First-principles data

formula  symmetry  case  method  mean atomic volume [Å3/atom]  experiment
TaTe4  P4/mcc  -  GGA-PBE  30.6  TaTe4 (P4cc): volume = 28.89 Å³/atom (diffraction)
BaSrTi2O6  P4/mmm  -1.5% uniaxial strain along [001]  GGA-PBE  12.6  -
Y2Si3O9  P6_3/mcm  -  DFT-LDA  13.0  -
Si4CGe3  Amm2  -1.6% uniaxial strain along [010]  GFN1-xTB (tight binding)  19.6  -
ordered Zr0.5Ti0.5O2  C2/m  -  rigid-ion Morse (force field)  12.8  -
SrAg2Si2  I4/mmm  at 3 GPa  MACE-MPA-0 (machine-learned potential)  20.0  SrAg2Si2 (I4/mmm) at ambient pressure: volume = 20.11 Å³/atom (diffraction)
CsMgBi  P4/nmm  -  DFT-LDA  35.7  -
thortveitite-type Y2Si2O7  -  -  GGA-PBEsol  13.0  volume = 12.91 Å³/atom (100 K, diffraction)